Within HSE06, hexagonal SrTa4O11 [P6_322] (at a pressure of 12 GPa) is found to have a volume of 12.3 Å³ per atom. In the lab, SrTa4O11 (P6322) at ambient pressure shows a volume of 13.05 Å³/atom (295 K, diffraction).
tetragonal Cu2ZnSnS4 [P-42c] was studied in r2SCAN, where its volume equals 19.8 Å³ per atom. As measured, Cu2ZnSnS4 (I-4) has a volume of 20.02 Å³/atom (293 K, diffraction).
LiTiPb2O6 [I4/m] was studied in r2SCAN, where its volume equals 11.8 Å³ per atom.
Within MS-B86bl, cubic CsTaCl6 [F-43m] is found to have a volume of 44.0 Å³ per atom.